orthorhombic C1 Hf2 Zn1 (space group Cmcm) by r²SCAN -> bulk modulus B_0 146 GPa
orthorhombic C2 W1 Y1 (space group Pnma) by r²SCAN -> bulk modulus B_0 215 GPa
hexagonal B1 Ca1 Ni4 (space group P6/mmm) by GGA-PBEsol -> bulk modulus B_0 154 GPa
orthorhombic Mg1 O4 S1 (space group Cmcm) by r²SCAN -> bulk modulus B_0 77 GPa [experiment: bulk modulus 64.11 GPa (neutron powder diffraction to 6.4 GPa at room temperature)]
chalcopyrite LiInSe2 (space group I-42d) by r²SCAN -> bulk modulus B_0 34 GPa
tetragonal Cd1 Cu1 F4 (space group I4/mcm) by r²SCAN+U -> bulk modulus B_0 104 GPa
tetragonal Nb1 Si1 Ti2 (space group P4_2/n) by r²SCAN -> bulk modulus B_0 145 GPa
Ti4VN4 (space group I4/m) by r²SCAN -> bulk modulus B_0 226 GPa
hexagonal Co2 Ge1 Sc6 (space group P-62m) by r²SCAN -> bulk modulus B_0 79 GPa
orthorhombic Fe1 Mo1 P1 (space group Pnma) by r²SCAN -> bulk modulus B_0 284 GPa
cubic Ca1 Cu3 O12 Ti4 (space group Im-3) by r²SCAN -> bulk modulus B_0 228 GPa [experiment: bulk modulus 212 GPa (powder, energy-dispersive X-ray diffraction to 46 GPa at room temperature)]
orthorhombic Er1 Ni1 Si1 (space group Pnma) by r²SCAN -> bulk modulus B_0 124 GPa
Be2(BO3)F (space group R-3c) by r²SCAN -> bulk modulus B_0 132 GPa
MnCoAl5 (space group P4/mmm) by GGA-PBEsol -> bulk modulus B_0 109 GPa
monoclinic Al4 W1 (space group Cm) by r²SCAN -> bulk modulus B_0 126 GPa
Ba5Sb4 (space group Cmce) by r²SCAN -> bulk modulus B_0 30 GPa